Formula  Symmetry  System  observed  Method  Remark  Result
WNi2P4  P-6m2  -  -  r2SCAN  -  ρ_calc 7.24 g/cm³; E_hull (compound itself excluded from the hull) 118 meV atom⁻¹; cohesive energy (E_coh) 4.76 eV atom⁻¹; DOS at E_F 0.48 per eV per atom
CoGa3  P42/mnm  -  -  r²SCAN+rVV10  -  modulus of elasticity in shear 73 GPa; tensile modulus 182 GPa
trigonal Sc6NbTe7I7  P321, trigonal  -  -  r²SCAN+D4  -  calculated E_g^dir 0.47 eV
tetragonal LiUO2(AsO4)·4H2O  P4/n, tetragonal  -  -  r²SCAN+D4  -  magnetic moment 0.0 Bohr magnetons per atom
orthorhombic Y2MgPo4(100) slab  Pnma, orthorhombic  -  -  r²SCAN+rVV10  -  surface energy γ 0.5 J/m²
K2BeSiS4  P2/c  -  -  r2SCAN  -  ρ_calc 2.07 g/cm³; E_hull (compound itself excluded from the hull) 11 meV atom⁻¹; cohesive energy (E_coh) 4.02 eV atom⁻¹
orthorhombic BeSiN2  Pna21, orthorhombic  -  -  G0W0 from r²SCAN  -  calculated direct QP gap (G₀W₀+SOC) 7.59 eV; calculated energy difference between the lowest direct and fundamental quasiparticle gaps (G₀W₀ including spin–orbit coupling) 0.17 eV
orthorhombic YbPtZnGa(001) slab  Pnma, orthorhombic  -  -  RPBE  -  RPBE adsorption energy of H -0.12 eV
orthorhombic NaBeB3O6  C2221, orthorhombic  -  -  PBEsol  -  ΔE_f -2.4 eV atom⁻¹
monoclinic ScTi8O6(201) slab  P2/c, monoclinic  -  -  r2SCAN  -  electron work function 3.4 eV
Ni2FeGa  P4/mmm  -  -  r2SCAN  -  ΔE_f -0.2 eV atom⁻¹
La3O4  R-3m  -  -  r2SCAN  -  ρ_calc 6.76 g/cm³; E_hull (compound itself excluded from the hull) 80 meV atom⁻¹; cohesive energy (E_coh) 6.74 eV atom⁻¹; DOS at E_F 0.33 per eV per atom
trigonal Hg2Zr8N7  P-3m1, trigonal  -  -  r2SCAN  -  atomic volume 14 Å^3/atom
Ir3Pt7Ge2  P3m1  -  -  r²SCAN+rVV10  -  ΔE_f 0.0 eV atom⁻¹
hexagonal Mo4Co3  P6/mmm, hexagonal  -  -  r2SCAN  -  atomic volume 13 Å^3/atom
orthorhombic PbSnTe2  Pmc21, orthorhombic  -  -  r²SCAN+rVV10  -  ρ_calc 7.31 g/cm³; E_hull (compound itself excluded from the hull) 30 meV atom⁻¹; cohesive energy (E_coh) 3.25 eV atom⁻¹
orthorhombic SiC  Pnma, orthorhombic  gap: HSE06, wavelength: 589, thickness: 500  -  r²SCAN with independent particles and HSE06's gap, where absorption reaches 1 per μm  1.49 eV above the gap  photon energy at which the absorption coefficient reaches 1 μm⁻¹ 4.83 eV
monoclinic GdAl23GeSi5O48  Pm, monoclinic  -  -  r2SCAN  -  atomic volume 10 Å^3/atom
K2V3O8  P4bm  -  ordered moment = 0.72 μB (single crystal, for V, 1.6 K, single-crystal neutron diffraction)  r²SCAN+U  the magnetic order is undecided  maximum local magnetic moment 0.66 μB; magnetization 0.06 T; energy by which FM order is favored over the best competing order 0.0 meV per magnetic atom
rhombohedral RbAc4Sb3S2  R3m, rhombohedral  -  -  r²SCAN+rVV10  -  bulk modulus B 41 GPa
orthorhombic TcIrAl3  Cmcm, orthorhombic  -  -  r2SCAN  -  magnetic moment 0.0 Bohr magnetons per atom
trigonal Cd5Se4S  P3m1, trigonal  -  -  r²SCAN+rVV10  -  magnetic moment 0.0 Bohr magnetons per atom
Y3Pt5Se  Pmmn  -  -  r2SCAN  -  modulus of elasticity in shear 35 GPa; tensile modulus 97 GPa
tetragonal ScSbO4  I41md, tetragonal  -  -  r²SCAN+rVV10  -  bulk modulus B 197 GPa
rhombohedral LaBiO3  R-3m, rhombohedral  -  -  r2SCAN  -  ρ_calc 7.11 g/cm³; E_hull (compound itself excluded from the hull) 48 meV atom⁻¹; cohesive energy (E_coh) 5.44 eV atom⁻¹
monoclinic HfW2O8  C2/m, monoclinic  -  -  r2SCAN  -  ρ_calc 6.48 g/cm³; E_hull (compound itself excluded from the hull) 35 meV atom⁻¹; cohesive energy (E_coh) 6.78 eV atom⁻¹
monoclinic Bi3AsO6  P21/m, monoclinic  -  -  r2SCAN  -  ΔE_f -1.3 eV atom⁻¹
FeB-type ZrGe(211) slab  -  -  -  r2SCAN  -  electron work function 3.8 eV
monoclinic La2TiIrO6(001) slab  P21/c, monoclinic  -  -  r2SCAN  perhaps lowered by a distortion  surface energy γ 0.6 J/m²
Mg3Pt5B2  P4/mbm  -  -  r2SCAN  -  atomic volume 14 Å^3/atom
TiO2-II  Pbcn  -  bulk modulus = 206 GPa (quasi-hydrostatic compression in a laser-heated diamond anvil cell)  r²SCAN+U  -  bulk modulus B 231 GPa
tetragonal La2InGe2(100) slab  P4/mbm, tetragonal  -  -  r²SCAN+rVV10  -  electron work function 3.6 eV